{"formula": "Bi₂FeAlO₆", "sg": "C2/m, monoclinic", "xc": "LAK", "remark": "doubtful", "max. atomic spin moment ms [μ_B]": 2.484}
{"formula": "BaMoS₄", "sg": "I4₁/a, tetragonal", "case": "uniaxial strain ε = -2% along [001]", "xc": "TPSS", "harmonic mean of the directional hole effective masses [m_e]": 1.292}
{"formula": "TaNbSe₅", "sg": "Cmcm, orthorhombic", "xc": "r2SCAN", "longest center-to-vertex distance in the Nb coordination polyhedron [Å]": 2.486}
{"formula": "In4Ga2P3As3", "sg": "Cm", "case": "+2% uniaxial strain along [001], other dimensions held", "xc": "r2SCAN", "strain-induced change in total energy [meV per atom]": 3.048, "uniaxial normal stress (compression negative) [GPa]": 1.990}
{"formula": "Cd₇Pb", "sg": "P4/mmm, tetragonal", "xc": "r2SCAN", "atomic volume [Å3/atom]": 23.2}
{"formula": "K₄DyNi₂Se₆", "sg": "C2, monoclinic", "xc": "PBE", "atomic volume [Å3/atom]": 29.1}
{"formula": "ilmenite-type MgGeO₃", "sg": "R-3, rhombohedral", "case": "+1.5% [11-20] uniaxial strain, lateral dimensions fixed", "xc": "LDA", "electron effective mass m* [m_e]": 0.34}
{"formula": "Fe₇Pt₈Ni", "sg": "Cmmm, orthorhombic", "xc": "EAM (force field)", "atomic volume [Å3/atom]": 12.8}
{"formula": "ordered Sc₀.₅In₀.₅N", "sg": "R-3m, rhombohedral", "xc": "RPBE", "remark": "doubtful", "electron effective mass m* [m_e]": 0.22}
{"formula": "LiLaIn₆", "sg": "P4/mmm, tetragonal", "xc": "r2SCAN", "formation enthalpy [eV/atom]": -0.37}
{"formula": "L12 Fe₃Ni", "xc": "PBE", "net spin moment [μ_B/atom]": 2.11}
{"formula": "MgGeN₂", "sg": "P3m1, trigonal", "xc": "SevenNet-l3i5 (machine-learned potential)", "remark": "without LO-TO splitting", "ω_max(Γ) [cm⁻¹]": 778}
{"formula": "InS", "sg": "C2/m, monoclinic", "case": "(010) biaxial strain, ε = +1%", "xc": "LDA", "remark": "without LO-TO splitting", "ω_max(Γ) [cm⁻¹]": 292, "measured": "unstrained InS (Pnnm): highest zone-centre phonon 317.6 cm⁻¹ (single crystal, 300 K, Raman scattering)"}
{"formula": "AgMg2OH3", "sg": "P4/mmm", "xc": "RPBE", "density of states N(E) averaged over approximately EF ± 0.2 eV [states/eV per atom]": 0.070}
{"formula": "TiHf2NbO8", "sg": "C2/m", "xc": "PBE", "volumetric mass density [g/cm^3]": 7.114, "average distance from each atom to its closest neighbor [Å]": 2.034, "unit-cell parameter a [Å]": 9.641, "unit-cell parameter b [Å]": 6.289, "lattice constant c [Å]": 4.818, "∠(a, c) of the conventional cell [degrees]": 90.59}
{"formula": "Sc₃Y₂N₅", "sg": "R-3m, rhombohedral", "xc": "PET-OMat-S (machine-learned potential)", "wavenumber of the lowest-lying optical phonon at the Brillouin zone centre (negative if imaginary) [cm⁻¹]": 96.04}